[DFT-PBEsol] nickel tantalum fluoride NiTaF6 (Fm-3m) (remark: doubtful): energy of formation = -2.5 eV/atom
[DFT (r2SCAN)] manganese cobalt telluride MnCo4Te6 (R-3), -2% (0001) biaxial strain (remark: not the ground state): net moment = 0.7 μB/atom
[rVV10] C5H9F4Hg2NO2 (P1) (remark: without LO-TO splitting): top optical phonon = 3209 cm-1
[PBEsol+DMFT] TaNbCo4 (P-3m1), P-3m1 order with 38% unlike pairs: computed band gap = 0.0 eV
[HSEsol] ordered Mg0.25Cd0.75Se (P2_1/m), using the MgCd3S4 cell parameters: computed smallest direct gap = 0.813 eV
[HSE06+D3] Al6Te2Se3S (P3m1), -1% biaxial strain in the (0001) plane: strain normal to the (0001) plane = 0.493 %
[r2SCAN+rVV10] Au2PbGa2 (P63/mmc): computed band gap = 0.0 eV
[r2SCAN+D3(BJ)-ATM] hexachlorobenzene (C6Cl6), +1% (100) biaxial strain: computed smallest direct gap = 3.639 eV
[DFT-PBEsol] ScGa2B2N5 (R3m), using the Ga2AlB2N5 cell parameters: median energy of the optical transitions = 7.988 eV
[WC] strontium lanthanum tin oxide SrLa2SnO6 (R-3): energy of formation = -3.0 eV/atom
[OFR2] strontium tin selenide SrSn2Se3 (Immm): energy of formation = -1.0 eV/atom
[GLLB-SC] ordered In0.5Ga0.5S0.5Se0.5, atomically thin sheet, biaxially strained in plane by -0.75%: computed band gap = 3.1 eV
[DFT-PBEsol] calcium indium iodide CaInI3 (R3m): volume = 46 Å³/atom
[hybrid DFT (HSE06)] Cu3NbSe3Te (R3m): lattice constant a = 8.291 Å, lattice constant c = 9.833 Å, density = 5.514 g/cm³, mean distance to the nearest neighbour = 2.460 Å
[PET-OMat-S (machine-learned potential)] ordered Ge1.5Si1.5N4 (R3): energy of formation = -0.5 eV/atom
[hybrid DFT (HSE06)] Sc3GaSe3S3 (R3): computed band gap = 1.7 eV
[BEEF-vdW] nitrogen (C2/c), at 4 GPa: mean electron mass = 1.74 m_e
[EAM (force field)] Ti5TaPt6 (Cmmm): volume = 16 Å³/atom
[HSE12s] ordered InAs0.5Sb0.5 (Pmn2_1): computed band gap = 0.0 eV; vs observed: InAs0.5Sb0.5 (alloy, zinc blende, F-43m): band gap = 0.11 eV (film, 5 K, magneto-infrared transmission)
[SG4] Ba-Ag compound BaAg2 (P6/mmm): bulk modulus = 37 GPa
[DFT (LDA)] Ba-Sn compound BaSn (P4/mmm) (remark: doubtful): density of states within about 0.2 eV of the Fermi level = 0.516 states/eV per atom, mean Fermi velocity = 7.301 10⁵ m/s
[PET-OMat-S (machine-learned potential)] lead nickel oxide Pb3Ni2O5 (Cmmm) (remark: without LO-TO splitting): top optical phonon = 505 cm-1
[vdW-DF3-opt1] A15 tungsten: Poisson's ratio (Hill average) = 0.309, longitudinal speed of sound in a polycrystal = 5.117 km/s, transverse speed of sound in a polycrystal = 2.688 km/s, elastic Debye temperature = 354.8 K; vs observed: W (Im-3m): transverse speed of sound = 2.86 km/s (298 K), Debye temperature = 383 K (calorimetric, low-temperature limit); W (Pm-3n): longitudinal speed of sound = 4.907 km/s (film, picosecond ultrasonics); W (phase not stated): Poisson's ratio = 0.28 (nominal handbook value)
[DFT (r2SCAN)] titanium cobalt boride TiCo3B2 (P6/mmm): density = 7.113 g/cm³, mean distance to the nearest neighbour = 2.129 Å, lattice constant a = 4.786 Å, lattice constant c = 2.899 Å, mean distance from the Ti site to its 20 nearest neighbours = 2.797 Å